DFT results

1. NiLi2Si (F-43m), spin-orbit: if heavy: r2SCAN ρph(300 K) along the best-conducting direction (r2SCAN, SOC-corrected where applicable) 7.84 μΩ-cm, maximum-to-minimum directional resistivity ratio from r2SCAN with any spin-orbit coupling correction 1.00, electrical resistivity due to phonon scattering at 77 K in the Ziman approximation, using r2SCAN with any correction for spin-orbit interaction 0.86 μΩ-cm, temperature coefficient of the phonon-limited resistivity at 300 K (r2SCAN, with any spin-orbit correction) 0.400 % per K, r2SCAN Drude scattering time τ of electrons at 300 K, including any SOC correction 12.6 fs, ħω_p (r2SCAN, incl. any SOC correction) 7.05 eV
2. EuBaF4 (R-3m): r2SCAN cell volume per atom 18.0 Å³/atom
3. Fe5Ta4Sb4 (P-43m): r2SCAN largest local moment 1.93 Bohr magnetons, saturation magnetization 0.11 T, energetic preference for ferromagnetism over the lowest-lying alternative ordering 35 meV per magnetic atom
4. Sn3Ga2Dy3(10-10) surface (P-62m): r2SCAN surface formation energy 0.96 J m⁻²
5. TiPt2O6(10-11) surface (P321): r2SCAN+U (remark: may be polar) surface formation energy 1.66 J m⁻²
6. DyGaSb2 (C2221): r2SCAN+rVV10 ΔHf -0.71 eV atom⁻¹
7. AgNO3 phase II: HSE06+D3 cell volume per atom 13.0 Å³/atom; vs lab value: volume = 12.97 Å³/atom (diffraction)
8. In6MoO12 (R-3): r2SCAN theoretical direct band gap 2.77 eV